Calculations on electrons in Na8CeSi6O18 (R-3m) with HSE06 with spin–orbit coupling (remark: The electrons are so heavy that they may hop rather than move in bands, which the calculation assumes) yield a maximum S²σ/τ at 300 K of 0.0020 ×10¹⁰ W/(m K² s), a maximum S²σ/τ at 600 K of 0.013 ×10¹⁰ W/(m K² s) and a maximum S²σ/τ at 900 K of 0.016 ×10¹⁰ W/(m K² s).
Calculations on Ag1 Al2 Cu1 O4 (P-6m2) with r2SCAN meta-GGA (remark: signs depend on the cell's orientation) yield a piezoelectric coefficient d22 of 0.1 pC/N.
With HSE06 hybrid DFT, we obtain for Ga1 In1 Te3 (Cc) an ε_inf of 8.96, a refractive index n of 2.99, a n_max − n_min of 0.145, a normal-incidence reflectance below the band gap of 0.249 and a high-frequency polarizability α∞ of 29.1 Å³ per formula unit.
With r2SCAN meta-GGA, we obtain for La2SiO5 (C2/c) a mean atomic volume of 15.4 A^3/atom.
Calculations on calcite-type ZnCO3 (at 600 K) with r2SCAN meta-GGA yield an intragrain lattice thermal conductivity along a for a grain size of 100 nm of 2.6 W m-1 K-1, a lattice thermal conductivity along the b axis within a single 100 nm grain of 2.6 W m-1 K-1 and a lattice contribution to the thermal conductivity along c within one grain of size 100 nm of 2.4 W m-1 K-1.
Calculations on rock-salt InAs (Fm-3m) with r2SCAN meta-GGA yield a mean atomic volume of 23.0 A^3/atom. Measurements on InAs (F-43m) find a volume of 27.79 Å³/atom (diffraction).
Calculations on orthorhombic SrRuO3 with r2SCAN meta-GGA yield a root-mean-square displacement of Sr along one axis at 0 K of 0.040 Å, a root-mean-square displacement of Ru along one axis at 0 K of 0.029 Å and a root-mean-square displacement of O along one axis at 0 K of 0.058 Å.
Calculations on YbZnSn (P63mc) with r2SCAN meta-GGA yield a calculated electronic band gap Eg with SOC included of 0.00 eV. Experimentally, it has a band gap of 0 eV (metallic, no gap).
With r²SCAN+rVV10, we obtain for Mo2 S1 Se3 (P-6m2) (at 300 K) a lattice thermal conductivity (κl) along [100] of 60 W m-1 K-1, a lattice thermal conductivity along the b axis of 60 W m-1 K-1 and a c-axis phonon thermal conductivity kph of 1.6 W m-1 K-1.
With r²SCAN+U, we obtain for Ba4Co3NbO12 (P1) a mean atomic volume of 12.9 A^3/atom.
Calculations on O5 Ti2 V1 (C2/c) with r²SCAN+U and PBEsol+U yield a low-frequency dielectric constant of 34.6.
With r²SCAN+rVV10, we obtain for Bi2 Ge1 Se4 (R3m) (at 300 K) a heat-carrier mean free path (median) of 11 nm, a median vg of heat-carrying phonons of 1.3 km/s and a median phonon scattering time for heat-carrying modes of 8.9 ps.
Calculations on CB electrons in α-NaVO3 with HSE06 with spin–orbit coupling (remark: The electrons are so heavy that they may hop rather than move in bands, which the calculation assumes) yield a Seebeck coefficient (1e+18 cm⁻³ doping, 300 K) of -854 μV K⁻¹, a Seebeck coefficient (1e+19 cm⁻³ doping, 300 K) of -656 μV K⁻¹, a Seebeck coefficient (1e+20 cm⁻³ doping, 300 K) of -458 μV K⁻¹ and a Seebeck coefficient (1e+21 cm⁻³ doping, 300 K) of -260 μV K⁻¹.
With r²SCAN+rVV10, we obtain for Ge3 Se1 Te2 (P3m1) a F_vib(50 K) of 19 meV/atom, a F_vib(100 K) of 13 meV/atom, a F_vib(200 K) of -15 meV/atom, a F_vib(298 K) of -54 meV/atom, a F_vib(600 K) of -218 meV/atom and a F_vib(1000 K) of -496 meV/atom.
Calculations on CB electrons in Hf2 N2 Se1 (P6_3/mmc) with HSE06 with spin–orbit coupling yield a maximum S²σ/τ at 300 K of 5.8 ×10¹⁰ W/(m K² s), a maximum S²σ/τ at 600 K of 15 ×10¹⁰ W/(m K² s) and a maximum S²σ/τ at 900 K of 25 ×10¹⁰ W/(m K² s).
With r2SCAN meta-GGA, we obtain for Ba1 O4 Te1 (P2_1/c) (at 300 K) a median heat-carrier speed in the most thermally conductive direction of 1.5 km/s and a median relaxation time of heat-carrying phonons along the highest-κ direction of 6.2 ps.
With r²SCAN with spin–orbit coupling, we obtain for CB electrons in Cu2 Se2 Si1 Te2 Zn1 (Fmm2) (remark: The undoped crystal's own electrons and holes change the coefficient by 10 μV/K or more up to 10¹⁸ per cm³ at 600 K and up to 10¹⁹ at 900 K, and the second set's often at heavier doping and lower temperature too. Those values hang on the gap, and on giving electrons and holes the same relaxation time. r2SCAN usually makes a gap too narrow. HSE06 gives these bands a gap of 0.85 eV) a Seebeck coefficient (1e+18 cm⁻³ doping, 300 K) of -321 μV K⁻¹, a Seebeck coefficient (1e+19 cm⁻³ doping, 300 K) of -146 μV K⁻¹ and a Seebeck coefficient (1e+20 cm⁻³ doping, 300 K) of -51 μV K⁻¹.
With r2SCAN meta-GGA, we obtain for B2 Nb3 Ru5 (P4/mbm) a resistivity ρ at 300 K of 100.0 uOhm cm.
With r2SCAN meta-GGA, we obtain for anti-ThCr2Si2-type La2BiO2 a formation energy from the elements of -2.93 eV atom⁻¹.
With r2SCAN meta-GGA, we obtain for Fe1 H6 Mg2 (Fm-3m) a thermal expansion contribution to the band gap temperature coefficient at 300 K of -0.08 meV/K, a zero-point lattice expansion (ZPLE) contribution to the band gap ZPR of -37 meV and a ΔEg(300 K) from thermal expansion (incl. zero-point) of -51 meV.
With r2SCAN meta-GGA, we obtain for Mg2 Nb2 O7 (C2/m) (remark: has imaginary modes) a wavenumber of the most imaginary phonon mode of -48 cm^-1, a maximum phonon wavenumber of 1010 cm^-1 and an ωLO,max at Γ of 1010 cm^-1.
Calculations on Sn3O4 (P42/mbc) with r2SCAN meta-GGA yield an average phonon frequency of the Sn atoms of 155 cm^-1 and an average phonon frequency of the O atoms of 406 cm^-1.
With r2SCAN meta-GGA, we obtain for Mg6Ge2Si (Immm) a low-frequency dielectric constant of 19.6.
With r2SCAN meta-GGA, we obtain for B2 Mg1 Ni3 (P6_422) an energy of the highest-frequency phonon mode of 90 meV.